Calculated properties

## WMoSe4, isolated sheet
HSE06@PBE results
CBM depth below vacuum: 3.25 eV

## A15 Ti3Ir, -0.8% [111] uniaxial strain
PET-MAD-S 1.6 (machine-learned potential) results
volume: 15.6 Å³/atom
observed: unstrained Ti3Ir (Pm-3n): volume 15.71 Å³/atom (diffraction)

## Ge2SSe3 (#156)
PBE+D3(BJ) results
remark: without LO-TO splitting
highest Γ-point phonon frequency: 347 cm⁻¹

## In3Al2P2As3 (#160)
LDA results
E_form: -0.32 eV atom⁻¹

## InYO3 (#156)
PBEsol results
lowest ω_opt(Γ) (< 0 if imaginary): 109.7 cm⁻¹
average ε_∞: 5.050
mean long-wavelength refractive index: 2.247

## Bi2TaSbO8 (#47)
HSE06@PBE results
computed bandgap: 1.99 eV

## SnS2, isolated sheet, +4% uniaxial strain along the shortest lattice vector
PBEsol0 results
CBM depth below vacuum: 4.98 eV

## ZrNb3Si4 (#25)
LDA results
average DOS within approximately ±0.2 eV of the Fermi level: 0.493 states/eV per atom

## BaCrSb2 (#139), +0.75% [001] uniaxial strain
PBE results
average DOS within approximately ±0.2 eV of the Fermi level: 0.745 states/eV per atom
maximum spin magnetic moment on a single atom: 3.283 Bohr magnetons
strain energy: 0.121 meV atom⁻¹
uniaxial tensile stress (negative in compression): 0.272 GPa

## PtNi3Al4 (#123), +2.4% (001) biaxial strain, out-of-plane dimension fixed
revPBE results
remark: doubtful: it includes the strain energy of another functional's geometry
strain energy: 3.997 meV atom⁻¹

## Sb2S3 (#166)
PET-MAD-S 1.6+D3(BJ) (machine-learned potential) results
K_0: 41 GPa
observed: Sb2S3 (Pnma): bulk modulus 26.9 GPa (pressure-volume equation of state)

## Y3TlZnP4 (#215)
LDA results
lowest ω_opt(Γ) (< 0 if imaginary): 56.52 cm⁻¹

## GeSiN2O (#8), (001) in-plane biaxial strain of -2.25%
PBE results
average in-plane stress (σ_xx + σ_yy)/2 (tensile > 0): -6.202 GPa

## L12 PtNi3, lattice parameters set to PtCu3 values
PBE results
mean distance to the closest neighbouring atom: 2.636 Å
average Ni-site bond length (12 nearest neighbors): 2.636 Å

## TiSnS4 (#164), (0001) in-plane biaxial strain of -1.2%
PBE+D3(BJ) results
remark: without LO-TO splitting
highest Γ-point phonon frequency: 381 cm⁻¹

## TaW7 (#10)
PET-MAD-S 1.6 (machine-learned potential) results
E_form: -0.03 eV atom⁻¹

## rock-salt SrS (#225), +3% [001] uniaxial strain
WC results
lowest ω_opt(Γ) (< 0 if imaginary): 150.6 cm⁻¹

## In3AlN4 (Cm)
r²SCAN results
conduction-band effective mass: 0.10 mₑ

## chalcopyrite CuGaTe2 (I-42d)
PET-OMat-S (machine-learned potential) results
volume: 28.2 Å³/atom

## TaTiCN (#156), lattice parameters set to TaMoCN values
PBE results
remark: doubtful
mean Fermi speed: 3.236 10⁵ m/s

## 4H-SiC, under 6 GPa
PBEsol results
remark: without LO-TO splitting
highest Γ-point phonon frequency: 936 cm⁻¹
observed: SiC (3C (zinc blende), F-43m) at ambient pressure: highest zone-centre phonon 797.5 cm⁻¹ (292 K, FTIR reflectance)

## TaSiC2 (#156), P3m1 configuration, 25% heteroatomic pairs
SevenNet-0 (machine-learned potential) results
E_form: -0.16 eV atom⁻¹

## TaNb3C4 (#47), +1.5% [001] uniaxial strain
PBEsol results
average DOS within approximately ±0.2 eV of the Fermi level: 0.338 states/eV per atom
strain energy: 3.472 meV atom⁻¹
uniaxial tensile stress (negative in compression): 6.682 GPa

## CsGaTe2 (#15), -3% (010) biaxial strain, out-of-plane dimension fixed
PBE+D3(BJ) results
conduction-band effective mass: 0.34 mₑ